Q: What does PBEsol give for the (010) surface of BaBi₂O₆ in Fddd (8.1 Å film)?
A: The surface energy is 0.7 J/m2.

Q: What does HSE12s give for the (11-20) surface of MgLaNi₂Ga₂ in P-3m1 (6.3 Å film)?
A: The computed band gap is 0.0 eV.

Q: What does r²SCAN give for a neutral Si vacancy in SrZn2AlSi in I4mm (25-atom cell, from the pure elements)?
A: The formation energy is 1.9 eV.

Q: What does HSE06 give for the (100) surface of Ga₂Al₃As₃Sb₂ in Imm2 (8.3 Å film)?
A: The surface energy is 0.6 J/m2.

Task: estimate the r²SCAN result for Hf substituting for Sc in ScNiZn₄ in Pmma (1 in 4).
Answer: density of states within about 0.4 eV of the Fermi level 0.443 states/eV per atom

Q: What does PBEsol give for a (001) film of PtNi2 (about 11 Å thick, with Co for the outermost Ni) (remark: doubtful)?
A: The magnetic moment is 0.8 μB/atom.

Q: What does PBEsol give for the (111) surface of Zr₃Sn in Pm-3m (12.7 Å film)?
A: The surface energy is 1.5 J/m2.

Task: estimate the PBEsol result for TiVAl₂ in I4/mmm.
Answer: bulk modulus 136 GPa

Q: What does PBEsol give for NiBi₄ in P4/nbm?
A: The density of states within about 0.2 eV of the Fermi level is 0.488 states/eV per atom.

Task: estimate the PBEsol result for the (11-20) surface of KZnP in P63/mmc (10.1 Å film).
Answer: electron affinity 2.7 eV

Q: What does r2SCAN+SOC give for Sn substituting for Si in MgScAu₂Si₂ in Amm2 (1 in 8) (remark: doubtful: it includes the strain energy of another functional's geometry)?
A: The substitution energy is 0.6 eV.

Q: What does PBEsol give for Sc₂GeO₅ in C2/c?
A: The bulk modulus is 149 GPa.

Task: estimate the PBEsol result for MgHg₂S₃ in Cmc2₁.
Answer: volume 24 Å³/atom

Q: What does EV93 give for Sc2Hf2BiAs in Imma?
A: The density of states within about 0.4 eV of the Fermi level is 0.788 states/eV per atom.

Q: What does MACE-MPA-0 (machine-learned potential) give for Ti2W5 in R-3m?
A: The elastic constant C44 is 116.9 GPa and the Poisson's ratio (Hill average) is 0.327.

Task: estimate the SevenNet-0 (machine-learned potential) result for CaIr₂B₂ in Fddd.
Answer: volume 15 Å³/atom
Experimentally, it has a volume of 14.59 Å³/atom (diffraction).

Q: What does r2SCAN+SOC give for a neutral Sn antisite on the Au site (site 3 of 4) in Au₉Ag₂Sn in P4/mmm (24-atom cell)?
A: The density of states within about 0.4 eV of the Fermi level is 0.298 states/eV per atom.

Task: estimate the r²SCAN result for W₃ReSSe₇ in Pm.
Answer: density of states within about 0.4 eV of the Fermi level 0.206 states/eV per atom, spin polarisation near the Fermi level 12.71 % and largest spin moment on one atom 0.383 μB

Q: What does PBEsol give for a (010) thin film of Ir₂Pt (about 12 Å thick, with Co for the outermost Ir)?
A: The density of states within about 0.2 eV of the Fermi level is 1.435 states/eV per atom, the spin polarisation near the Fermi level is -6.95 % and the largest spin moment on one atom is 1.708 μB.

Q: What does HSE06 give for a neutral Ge interstitial in Y2Zn6Ge3 in P31m (33-atom cell)?
A: The density of states within about 0.4 eV of the Fermi level is 0.177 states/eV per atom.

Q: What does LDA give for TiTe₂ in P6₃mc (remark: doubtful: it includes the strain energy of another functional's geometry)?
A: The formation energy is -0.7 eV/atom.
In experiments on TiTe2 (P-3m1), the formation enthalpy is -50.9 kcal/mol.

Q: What does HSE06 give for LaAsP in P21/c?
A: The computed band gap is 0.3 eV.

Q: What does MS2 give for ordered Y₂Si₁.₅Ge₁.₅ in Cm (remark: doubtful: it includes the strain energy of another functional's geometry)?
A: The formation energy is -0.7 eV/atom.

Q: What does PBEsol give for a neutral La antisite on the Sr site in Sr₃LaFe₄O₁₂ in Im-3m (40-atom cell)?
A: The density of states within about 0.4 eV of the Fermi level is 0.330 states/eV per atom, the net spin moment of the cell is 26.59 μB and the largest spin moment on one atom is 2.697 μB.